| crystal | symmetry | case | method | remark | result | expt. |
|---|---|---|---|---|---|---|
| rhombohedral CoPdNi2Te6 | R3, no. 146 | substitutional manganese on the nickel site (Mn_Ni) (next to 1 Pd and 6 Te), sublattice concentration 1/6 | vdW-DF2 | doubtful: it includes the strain energy of another functional's geometry | energy of substitution -0.3 eV | - |
| Pd4Ga3Sn | R3 | - | r2SCAN meta-GGA | - | theoretical VBM–CBM gap 0.0 eV | - |
| orthorhombic In4AlP3As2 | Imm2, no. 44 | - | DFT-LDA | doubtful: it includes the strain energy of another functional's geometry | heat of formation -0.3 eV per atom | - |
| hexagonal PbO | P6_3mc, no. 186 | ultrathin sheet, 2 layers thick | HISS | - | theoretical lowest direct band-gap energy E_dir 3.420 eV; hole eff. mass (directional harmonic avg.) 3.036 m₀ | bulk PbO (P4/nmm): smallest direct gap = 2.84 eV (300 K, optical absorption) |
| tetragonal Ca8Y | I4/mmm, no. 139 | (001) slab, thickness t = 8.2 Å | HSE06 hybrid DFT | - | electron work function 2.7 eV | - |
| CaLa2Cu4Si4 | Immm | neutral La-on-Cu antisite (4-fold site), 33-atom cell, from the pure elements | HSE06 hybrid DFT | doubtful: it includes the strain energy of another functional's geometry | formation energy 2.7 eV | - |
| tetragonal NiBiO4 | I4_1md, no. 109 | (110) slab, thickness t = 7.1 Å | HSE06 hybrid DFT | - | theoretical VBM–CBM gap 1.5 eV | - |
| rhombohedral RbKPb2I6 | R3, no. 146 | substitutional tellurium on the iodine site (Te_I) (site 1 of 2), sublattice concentration 1/18 | HSE06 hybrid DFT | - | theoretical widest gap in the density of states around E_F 1.491 eV; theoretical HOMO-LUMO gap 0.890 eV; net magnetic moment of the simulation cell (spin only) 1 Bohr magnetons; maximum atom-resolved spin moment 0.681 Bohr magnetons | - |
| monoclinic Rb2TlInO4 | P2/m, no. 10 | neutral rubidium-site vacancy (V_Rb) (site 2 of 2), simulation box of 32 atoms | r2SCAN-L | - | theoretical widest gap in the density of states around E_F 1.379 eV; theoretical HOMO-LUMO gap 0.000 eV | - |
| cubic Ra2IrNiO6 | Fm-3m, no. 225 | substitutional copper on the nickel site (Cu_Ni), sublattice concentration 1/4 | r2SCAN meta-GGA | - | lattice parameter a 8.169 Å; atomic volume change ΔΩ/Ω_0 0.335 % | - |
| orthorhombic Ca2RhPdSn4 | Amm2, no. 38 | - | HSEsol | - | density of electronic states g(E) within roughly 0.4 eV on either side of the Fermi level 0.302 states/eV per atom | - |
| Li4Ti5O12 | C2/c | Ga substituting for Ti (site 1 of 3), 1 in 10 | HSE06 hybrid DFT | doubtful | theoretical widest gap in the density of states around E_F 2.393 eV | Li4Ti5O12 (alloy, Fd-3m): band gap = 3.14 eV (film, 295 K, spectroscopic ellipsometry) |
| monoclinic Y5ZrSb6 | C2/m, no. 12 | neutral interstitial yttrium (Y_i), simulation box of 36 atoms | r2SCAN meta-GGA | - | maximum host-atom displacement 2.629 Å | - |
| orthorhombic Sc4BiTe3 | Pmmm, no. 47 | - | DFT (PBEsol) | - | heat of formation -1.1 eV per atom | - |
| Cs2CaZn2Se2S2 | C2/m | - | PBE0 | - | incompressibility 26 GPa | - |
| tetragonal Zr4RhCo | I422, no. 97 | neutral interstitial boron atom (B_i), 24-atom simulation cell, with respect to the elemental phases | r2SCAN meta-GGA | - | formation energy -0.2 eV | - |